Computed values

At the PET-OMat-S (machine-learned potential) level, C2 Ta1 W3 [No. 194] (-0.75% biaxial strain parallel to (10-10)) shows a volume of 13 Å^3/atom.

At the DFT-PBEsol level, ordered Hf<sub>0.5</sub>Ti<sub>0.5</sub>O<sub>2</sub> [No. 4] shows a volume of 10 Å^3/atom.

At the CHGNet 0.3.0 (machine-learned potential) level, Li1 O4 V2 [No. 227] shows a volume of 11 Å^3/atom. Experimentally, Li1 O4 V2 (Fd-3m) has a volume of 10.00 Å³/atom (295 K, diffraction).

According to DFT-PBE, Al2 As3 Ga3 N2 [No. 160] has a volume of 18 Å^3/atom.

At the DFT-PBE level, In3AlN4 [C2/m] shows a volume of 12 Å^3/atom.

At the PBE+D3(BJ) level, Mo2 Te8 V1 W1 [No. 6] (-0.5% biaxial strain parallel to (001)) shows a volume of 24 Å^3/atom.

According to DFT-PBEsol, ordered MgSe<sub>0.75</sub>S<sub>0.25</sub> [No. 215] has a volume of 25 Å^3/atom.

At the DFT-PBE level, Ba1 O6 Pb1 Sn2 [No. 132] shows a volume of 14 Å^3/atom.

According to DFT-PBEsol, Hf1 O8 Si1 Ti2 [No. 47] has a volume of 10 Å^3/atom.

According to DFT-PBEsol, AuC6 [P6/mmm] (at 3 GPa) has a volume of 11 Å^3/atom.

At the PET-OMAD-S (machine-learned potential) level, zinc-blende AlP [No. 216] (uniaxially strained by +1.6% along [110]) shows a volume of 21 Å^3/atom.

According to DFT-PBE, Ge1 Nb1 Si1 Zr1 [No. 160] has a volume of 19 Å^3/atom.

At the DFT-PBE level, ordered Sn<sub>0.5</sub>Ge<sub>0.5</sub> [No. 186] shows a volume of 30 Å^3/atom.

According to DFT (LDA), ZrSn2GeO8 [Cmm2] has a volume of 11 Å^3/atom.

According to DFT-PBE, Ge1 O6 Si2 [No. 5] (uniaxially strained by -2.4% along [001]) has a volume of 13 Å^3/atom.

At the DFT-PBEsol level, Ba2 O6 Ta1 Zr1 [No. 123] shows a volume of 14 Å^3/atom.

According to MACE-MPA-0 (machine-learned potential), Al1 H4 Na1 [No. 137] has a volume of 13 Å^3/atom. Experiment gives Al1 H4 Na1 (I41/a) a volume of 11.92 Å³/atom (diffraction).

At the rev-vdW-DF2 level, Pd1 Pt1 S2 Te2 [No. 6] (-1.6% biaxial strain parallel to (001)) shows a volume of 20 Å^3/atom.

At the DFT-PBEsol level, ordered Ba<sub>0.5</sub>Sr<sub>0.5</sub>MnO<sub>3</sub> [No. 187] (AFM, alternating (0001) planes) shows a volume of 13 Å^3/atom.

At the r2SCAN+rVV10 level, CuAu-ordered Ga<sub>0.5</sub>In<sub>0.5</sub>Sb (at 1.5 gigapascals) shows a volume of 31 Å^3/atom.

According to MACE-MPA-0 (machine-learned potential), ordered FeS<sub>0.5</sub>Se<sub>0.5</sub> [No. 187] has a volume of 14 Å^3/atom.

At the PET-MAD-S 1.6 (machine-learned potential) level, ordered Mg<sub>1.5</sub>Cd<sub>1.5</sub>Sb<sub>2</sub> [No. 111] shows a volume of 30 Å^3/atom.

At the DFT-r2SCAN level, ordered Sn<sub>0.25</sub>Si<sub>0.25</sub>Ge<sub>0.5</sub> [No. 156] (uniaxially strained by +1.2% along [11-20]) shows a volume of 25 Å^3/atom.

At the MACE-MPA-0 (machine-learned potential) level, La3 O7 Ta1 [No. 20] shows a volume of 15 Å^3/atom.

According to RPBE, MoSi2-type Hf<sub>2</sub>Cu has a volume of 19 Å^3/atom. When it is measured, the volume is 18.64 Å³/atom (diffraction).

At the DFT-PBEsol level, Cl4 Fe1 Ni1 [No. 65] shows a volume of 18 Å^3/atom.

According to DFT-PBEsol, fluorite-type LuH2 [Fm-3m] (-0.5% biaxial strain in the (111) plane) has a volume of 10 Å^3/atom. In the lab, unstrained LuH2 (Fm-3m) shows a volume of 10.62 Å³/atom (diffraction).

According to PET-OMat-S (machine-learned potential), Ag1 As2 Ga2 [No. 65] has a volume of 20 Å^3/atom.

At the PET-MAD-S 1.6 (machine-learned potential) level, F4 Sr1 Zn1 [No. 36] shows a volume of 14 Å^3/atom. When F4 Sr1 Zn1 (I41/a) is measured, the volume is 14.42 Å³/atom (diffraction).

At the DFT-PBEsol level, As2 Ga5 N1 P2 [No. 160] shows a volume of 19 Å^3/atom.

At the DFT-r2SCAN level, delta-WN [P-6m2] shows a volume of 10 Å^3/atom. Experiment gives it a volume of 10.23 Å³/atom (diffraction).

According to DFT-PBEsol, tetragonal WSi<sub>2</sub> has a volume of 13 Å^3/atom. As measured, WSi2 (I4/mmm) has a volume of 13.48 Å³/atom (diffraction).